Computed values

Formula & Space group & System & Method & Remark & Result & measured \\
\hline
Re$_{3}$Mn$_{3}$In$_{2}$C$_{2}$ & P4mm & +1% biaxial strain in the (110) plane & DFT (PBEsol) & not the ground state & DOS within ~0.2 eV of E$_{F}$ 0.906 states/eV per atom; spin polarization near E$_{F}$ -2.09 %; maximum local spin moment 2.103 μB; strain energy E$_{s}$ 1.635 meV atom⁻¹; average in-plane normal stress (+ tensile, − compressive) 2.118 GPa & - \\
Li$_{2}$CoCl$_{4}$ & Cmmm & +1.6% uniaxial strain along [100], other dimensions held & PBE0 & - & magnetic moment 0.43 μB per atom & unstrained Li2CoCl4 (Cmmm): saturation moment per atom = 0.34 μB (powder, in a saturating field, 2.5 K, SQUID magnetisation at 70 kOe) \\